First-principles data

| Compound | Method | Atomic volume [Å3/atom] | lab value |
|---|---|---|---|
| double perovskite Ba2YBiO6 | hybrid DFT (HSE06) | 16 | volume = 15.73 Å³/atom (diffraction) |